C11, by material and method

### YAG (Y3Al5O12) (Ia-3d)
| source | value | notes |
|---|---|---|
| lab | 328.1 GPa | cubic, single crystal, 298 K |
| DFT (PBE) | 300 GPa | calculated |
| hybrid DFT (HSE06) | 333 GPa | calculated |
| PBE0 | 334 GPa | calculated |
| DFT (PBEsol) | 320 GPa | calculated |
| DFT-LDA | 344 GPa | calculated |

### CaMoO4 (I41/a)
| source | value | notes |
|---|---|---|
| lab | 144.7 GPa | tetragonal, single crystal, 298 K |
| lab | 145 GPa | tetragonal 4/m, single crystal |
| lab | 143.92 GPa | single crystal |
| DFT-LDA | 165.3 GPa | calculated |
| PET-OMat-S+D3(BJ) (machine-learned potential) | 138 GPa | calculated |

### CeRu2Si2 (I4/mmm)
| source | value | notes |
|---|---|---|
| lab | 214.5 GPa | tetragonal ThCr2Si2-type, 300 K, elastic constants reported in earlier work |
| DFT-LDA | 268 GPa | calculated |
| BLYP | 206 GPa | calculated |
| OFR2 | 266 GPa | calculated |
| vdW-DF-cx | 256 GPa | calculated |
| rev-vdW-DF2 | 250 GPa | calculated |

### alpha-cristobalite SiO2 (P43212)
| source | value | notes |
|---|---|---|
| lab | 59.4 GPa | single crystal, Brillouin scattering |
| PET-OMAD-S (machine-learned potential) | 48.72 GPa | calculated |
| DFT (PBEsol) | 52.49 GPa | calculated |

### brucite Mg(OH)2 (P-3m1)
| source | value | notes |
|---|---|---|
| lab | 156.7 GPa | brucite, trigonal, single crystal, 300 K, Brillouin scattering |
| DFT (r2SCAN) | 171 GPa | calculated |
| vdW-DF3-opt2 | 163 GPa | calculated |
| PBE0 | 163 GPa | calculated |
| DFT (PBE) | 148 GPa | calculated |
| DFT-LDA | 185.8 GPa | calculated |

### magnetite (Fe3O4)
| source | value | notes |
|---|---|---|
| lab | 273 GPa | magnetite, single crystal, 298 K |
| lab | 275 GPa | magnetite, spinel, single crystal, 298 K |
| lab | 272.5 GPa | magnetite, single crystal |
| BLYP | 218 GPa | calculated |
| DFT (PBE) | 232 GPa | calculated |
| RPBE | 212 GPa | calculated |
| DFT-LDA | 216 GPa | calculated |
| DFT (PBEsol) | 249 GPa | calculated |

### rock-salt RbI (Fm-3m)
| source | value | notes |
|---|---|---|
| lab | 25.73 GPa | NaCl type, single crystal, 298 K |
| lab | 25.6 GPa | rock-salt, single crystal, 300 K |
| lab | 25.56 GPa | cubic, single crystal, 300 K |
| AM05 | 20.4 GPa | calculated |
| hybrid DFT (HSE06) | 23.2 GPa | calculated |
| DFT (PBE) | 21.8 GPa | calculated |
| DFT-LDA | 37.7 GPa | calculated |
| DFT (PBEsol) | 27.36 GPa | calculated |

### Ho2Ti2O7 pyrochlore
| source | value | notes |
|---|---|---|
| lab | 354 GPa | cubic pyrochlore, single crystal, 1.3 K, ultrasonic pulse-echo |
| lab | 348.4 GPa | single crystal, resonant ultrasound spectroscopy |
| DFT (r2SCAN) | 374 GPa | calculated |

### α-Al2O3
| source | value | notes |
|---|---|---|
| lab | 496 GPa | α, single crystal |
| DFT (PBE) | 448.2 GPa | calculated |
| DFT (r2SCAN) | 500 GPa | calculated |
| PBE0 | 500 GPa | calculated |
| DFT (PBEsol) | 466 GPa | calculated |
| hybrid DFT (HSE06) | 500 GPa | calculated |

### C16 Zr2Ni (I4/mcm)
| source | value | notes |
|---|---|---|
| lab | 159 GPa | CuAl2 (C16) type |
| revTPSS | 178 GPa | calculated |
| DFT-LDA | 190 GPa | calculated |
| BLYP | 147 GPa | calculated |
| DFT (PBE) | 160 GPa | calculated |
| DFT (PBEsol) | 178 GPa | calculated |

### AlB2-type CrB2
| source | value | notes |
|---|---|---|
| lab | 583.7 GPa | single crystal, 300 K, rectangular parallelepiped resonance |
| DFT (PBEsol) | 596.4 GPa | calculated |
| DFT (r2SCAN) | 607.9 GPa | calculated |
| hybrid DFT (HSE06) | 644.8 GPa | calculated |
| DFT (PBE) | 610 GPa | calculated |
| r2SCAN+rVV10 | 625 GPa | calculated |

### alpha-Ge
| source | value | notes |
|---|---|---|
| lab | 128.53 GPa | single crystal, 293 K, high purity |
| lab | 129 GPa | cubic, single crystal, 298 K |
| lab | 128.9 GPa | single crystal, 300 K |
| lab | 128.4 GPa | single crystal |
| DFT-LDA | 127.3 GPa | calculated |
| hybrid DFT (HSE06) | 128 GPa | calculated |
| DFT (PBEsol) | 114.8 GPa | calculated |
| DFT (PBE) | 104 GPa | calculated |
| PBE+D3(BJ) | 106.3 GPa | calculated |